Computed values

Crystal, Space group, System, Theory, Remark, Calculated bandgap [eV], experiment
RbBeSb, "P-6m2, No. 187", at the lattice parameters of KBeSb, LDA (VWN), -, 0.75, -
Pd3Al, P63/mmc, on the lattice of Ag3Al, GGA-PBEsol, -, 0.00, -
Cs3RbPd2Se4, "C2, No. 5", -, DD-PBE0, -, 2.05, -
CuZnI3Br, "P1, No. 1", -, DFT-LDA, -, 0.00, -
Ti3SeS5, "P31m, No. 157", -, r²SCAN+D3(BJ), doubtful: the gap is so narrow that the bands may be crossed or inverted, 0.03, -
L11 AuCu, -, -, DFT-LDA, -, 0.00, -
gamma-InSe, -, "[1-100], [11-20] shear strain component = +1.12%", DFT-LDA, -, 0.20, "unstrained InSe (γ, R3m): band gap = 1.25 eV (single crystal, 298 K, PL peak energy, exfoliated multilayer flake about 20 nm thick, photoluminescence)"
Co2Ni4In2BC, I4/mmm, on the lattice of Ir2Ni4In2BC, GGA-PBEsol, -, 0.00, -
η-AuSn4, "Ccce, No. 68", +1.6% strain applied along the [100] axis, HSE, -, 0.00, -
Y2Co2RhSn, "C2/m, No. 12", -, r²SCAN, doubtful: it relaxed to a cell whose proportions differ from the given one's by over 8%, 0.00, -
NiSnO3, "R-3, No. 148", -1.5% strain applied along the [11-20] axis, HSE, -, 3.37, -
CdCu6Si, "P-6m2, No. 187", -, r²SCAN, -, 0.00, -
TeCl3, "Cm, No. 8", external pressure of 6 GPa, DSH, -, 4.24, -
MgGeN2, "P3m1, No. 156", -, PBE0, -, 2.18, "MgGeN2 (Pna21): band gap = 4.28 eV (film, optical transmittance)"
Nb2SiSb3, "P-4m2, No. 115", -, HISS+SOC, -, 0.00, -
calcite CaCO3, "R-3c, No. 167", +1.5% biaxial strain parallel to (10-10), GW (G0W0 from HSE06), -, 8.57, -
BaCdGa, "P63/mmc, No. 194", at the lattice parameters of BaCdSn, HSE, -, 0.00, -
MgS, "P42/mnm, No. 136", at the lattice parameters of MgSe, HSE, -, 3.83, -
K2AuCuSe2, "C2/m, No. 12", -, DSH, -, 3.31, -
BeHg2Zn2Te5, "R3m, No. 160", -, HSE, -, 0.92, -
LaGaSi, "I41md, No. 109", -, r²SCAN, -, 0.00, -
Tl2HgSiSe4, "I-42m, No. 121", -, MN12-SX, -, 1.83, -
SnSe, "P3m1, No. 156", at the lattice parameters of GeSe, HSE, -, 0.00, "unstrained SnSe (orthorhombic GeS type, Pnma): band gap = 0.9 eV"
YNiNS, "R-3m, No. 166", -, HSE06+D3(BJ), -, 0.00, -